NbV15Si8O56 [R3, #146] by DFT (r2SCAN) -> atomic volume 13.6 Å³ per atom
PaScRu2 intermetallic [Fm-3m, #225] by r²SCAN+rVV10 -> atomic volume 18.1 Å³ per atom
scandium niobium germanide Sc2Nb3Ge3 [Amm2, #38] by DFT (r2SCAN) -> atomic volume 18.0 Å³ per atom
Ac4Ir2I [R-3m] by r²SCAN+D4 -> atomic volume 36.1 Å³ per atom
yttrium hafnium nitride Y4HfN5 [C2/m, #12] by DFT (r2SCAN) -> atomic volume 13.9 Å³ per atom
ordered Al2Ge0.9375Si0.0625S [P-4, #81] by r²SCANh -> atomic volume 21.8 Å³ per atom
yttrium nickel arsenide Y3Ni4As4 [Immm, #71] by DFT (r2SCAN) -> atomic volume 16.5 Å³ per atom
thallium lanthanum oxide TlLa3O6 [Ia-3, #206] by hybrid DFT (HSE06) -> atomic volume 17.4 Å³ per atom
MgPdZn2 intermetallic [Fm-3m, #225] by DFT (r2SCAN) -> atomic volume 14.9 Å³ per atom
zirconium cobalt antimonide Zr6CoSb2 [P-62m, #189] by DFT (r2SCAN) -> atomic volume 21.2 Å³ per atom
Sr3Ir [Pnma] by vdW-DF-cx -> atomic volume 33.7 Å³ per atom
copper titanium telluride Cu4TiTe4 [R3m, #160] by DFT (r2SCAN) -> atomic volume 23.5 Å³ per atom
NiGa31Sb24As8 [Cm, #8] by r²SCAN+rVV10 -> atomic volume 26.7 Å³ per atom
TaMoB3 [Cmcm] by DFT (r2SCAN) -> atomic volume 9.6 Å³ per atom
yttrium aluminum telluride Y7Al2Te2 [Imm2, #44] by DFT (r2SCAN) -> atomic volume 28.7 Å³ per atom
Tm2Rh3Al9 intermetallic [Cmcm, #63] by DFT (r2SCAN) -> atomic volume 16.3 Å³ per atom
TiIr2 intermetallic [I4_1/amd, #141] by DFT (r2SCAN) -> atomic volume 14.5 Å³ per atom
manganese germanide Mn5Ge [Cmmm, #65] by DFT (r2SCAN) -> atomic volume 13.9 Å³ per atom
TmPt8 intermetallic [I4/mmm, #139] by DFT (r2SCAN) -> atomic volume 15.9 Å³ per atom
Mg4TeSe2S [Pmn21] by hybrid DFT (HSE06) -> atomic volume 27.0 Å³ per atom
yttrium cobalt boride YCo4B [P6/mmm, #191] by DFT (r2SCAN) -> atomic volume 12.3 Å³ per atom; vs observed: volume = 12.54 Å³/atom (diffraction)
scandium oxide Sc16O15 [R-3m, #166] by DFT (r2SCAN) -> atomic volume 11.4 Å³ per atom
zinc molybdenum oxide ZnMoO2 [R-3m, #166] by r²SCAN+U -> atomic volume 13.4 Å³ per atom
Y2Al intermetallic [Pnma, #62] by DFT (r2SCAN) -> atomic volume 26.8 Å³ per atom
calcium platinum antimonide Ca5Pt2Sb [I4/mcm, #140] by DFT (r2SCAN) -> atomic volume 27.5 Å³ per atom
G-phase Hf6Co16Si7 by DFT (r2SCAN) -> atomic volume 12.4 Å³ per atom
calcium nickel germanide CaNiGe [P2_1/c, #14] by revTPSS -> atomic volume 18.8 Å³ per atom
samarium iodate [P2_1/c, #14] by DFT (r2SCAN) -> atomic volume 15.8 Å³ per atom
yttrium copper germanide Y3CuGe3 [Imm2, #44] by DFT (r2SCAN) -> atomic volume 21.5 Å³ per atom
MgNi intermetallic [Pm-3m, #221] by DFT (r2SCAN) -> atomic volume 13.7 Å³ per atom
Sm2PdGa3 intermetallic [Cm, #8] by DFT (r2SCAN) -> atomic volume 20.7 Å³ per atom
potassium gadolinium copper oxide KGdCuO3 [P2_1/m, #11] by r²SCAN+U+rVV10 -> atomic volume 14.9 Å³ per atom